MoP in P-6m2
functional: LDA
cell volume per atom: 14 Å3/atom
experiment: volume 14.35 Å³/atom (diffraction)

WSSe in R3m, 2D sheet, 2 layers
functional: PBE+D3(BJ)
conduction-band effective mass: 0.64 m_e

TiNiSi2 in P4/mmm
functional: PBE
a: 3.812 Å
lattice parameter c: 3.536 Å

rock salt TiN
functional: rVV10
D(E) averaged from about 0.2 eV below to about 0.2 eV above EF: 0.432 states/eV per atom
Fermi velocity averaged over the Fermi surface: 6.901 10⁵ m/s